cubic perovskite KNiF3 by TPSS → largest atomic spin magnetic moment 1.606 Bohr magnetons [experimental value: ordered moment = 2.2 μB (cubic, for Ni, 4.2 K)]
C10H10FeN4O10 (P-1), pressure: 1.5 GPa by r²SCAN+rVV10 → cell volume per atom 8.9 A^3/atom [experimental value: C10H10FeN4O10 (P-1) at ambient pressure: volume = 10.39 Å³/atom (298 K, diffraction)]
tantalum nitride Ta3N5 (Cmcm), +1% biaxial strain in (100), no Poisson relaxation by CHGNet 0.3.0 (machine-learned potential) → strain-induced change in total energy 3.114 meV/atom, ⟨σ_∥⟩ (tension positive) 3.741 GPa
InAl4As4Sb (R3m), (0001) biaxial strain, ε = -0.5% by hybrid DFT (HSE06) → CBM effective mass 0.11 mₑ
AgGaP2Se6 (P-31c), (0001) biaxial strain, ε = +1% by rev-vdW-DF2 (remark: doubtful: the gap is so narrow that the bands may be inverted) → hole effective mass (harmonic mean over directions) 1.041 mₑ
β-TeO3 by DFT (PBEsol) → G_VRH 100.5 GPa, Young's modulus (Voigt–Reuss–Hill average) 225.0 GPa, elastic constant C11 200.4 GPa, elastic constant C12 -17.47 GPa, elastic constant C13 82.63 GPa, elastic constant C33 259.4 GPa
lead tin magnesium telluride PbSn2Mg2Te5 (I4mm), [110] axis strained uniaxially by +3% by hybrid DFT (HSE06) → theoretical bandgap energy 0.74 eV
bismuth telluride Bi8Te3 (R-3m), (0001) biaxial strain, ε = -1.5% by DFT (r2SCAN) → cell volume per atom 35.9 A^3/atom